Computed values

Task: estimate the HISS result for a neutral Zr vacancy (site 2 of 5) in tetragonal Zr₁₂In₃Ga (P4/mmm) (periodic cell with 32 atoms).
Answer: D(E) averaged from about 0.4 eV below to about 0.4 eV above E_F 0.709 states/eV per atom

Q: What does HSE give for orthorhombic Co₄Hf₂SiGe₃ (Amm2)?
A: The D(E) averaged from about 0.4 eV below to about 0.4 eV above E_F is 0.316 states/eV per atom and the E_mix (ref. Co₂HfSi₂ and Co₂HfGe₂, both I4/mmm) is 0.098 meV/atom.

Task: estimate the r²SCAN result for a neutral Pt antisite on the Zn site (5-fold site) in tetragonal Sr₂Pt₄Zn₃Ga (P-4m2) (periodic cell with 30 atoms).
Answer: D(E) averaged from about 0.4 eV below to about 0.4 eV above E_F 0.325 states/eV per atom

Task: estimate the r²SCAN result for a neutral Rh vacancy in tetragonal YRhBC (P4/nmm) (periodic cell with 32 atoms).
Answer: D(E) averaged from about 0.4 eV below to about 0.4 eV above E_F 0.346 states/eV per atom

Task: estimate the r²SCAN result for Co2FeSi (Fm-3m).
Answer: D(E) averaged from about 0.4 eV below to about 0.4 eV above E_F 0.348 states/eV per atom, degree of spin polarisation around E_F -20.44 % and largest on-site spin moment 3.082 μB
In experiments on it, the ordered moment is 2.6 μB (L2_1 full Heusler, for Fe, 300 K, XMCD at L2).

Task: estimate the r²SCAN result for Sc replacing Ca in rhombohedral CaTiSb₂ (R3m) (1 out of 7).
Answer: D(E) averaged from about 0.4 eV below to about 0.4 eV above E_F 0.518 states/eV per atom

Task: estimate the HSE result for a neutral Se vacancy in trigonal Hf₆FeSe₂ (P31m) (periodic cell with 27 atoms).
Answer: D(E) averaged from about 0.4 eV below to about 0.4 eV above E_F 0.532 states/eV per atom

Task: estimate the MS0 result for hexagonal titanium monosulfide (P6₃/mmc).
Answer: D(E) averaged from about 0.4 eV below to about 0.4 eV above E_F 0.558 states/eV per atom

Q: What does rVV10 give for L12 zirconium trialuminide (Pm-3m)?
A: The D(E) averaged from about 0.4 eV below to about 0.4 eV above E_F is 0.455 states/eV per atom.

Q: What does r²SCAN+SOC give for FeTi2Si2 (C2/m) (remark: doubtful: the average over energy may be far from the value at the Fermi level itself, and can even change the other way)?
A: The D(E) averaged from about 0.4 eV below to about 0.4 eV above E_F is 0.593 states/eV per atom.

Task: estimate the GGA-PBEsol result for Sr substituting for La in CaLa3Bi4 (Pm-3m) (1 in 12).
Answer: D(E) averaged from about 0.4 eV below to about 0.4 eV above E_F 0.799 states/eV per atom

Task: estimate the r²SCAN+SOC result for Ir replacing Pt (6-fold site) in hexagonal SrPt₄B (P6/mmm) (1 out of 24).
Answer: D(E) averaged from about 0.4 eV below to about 0.4 eV above E_F 0.523 states/eV per atom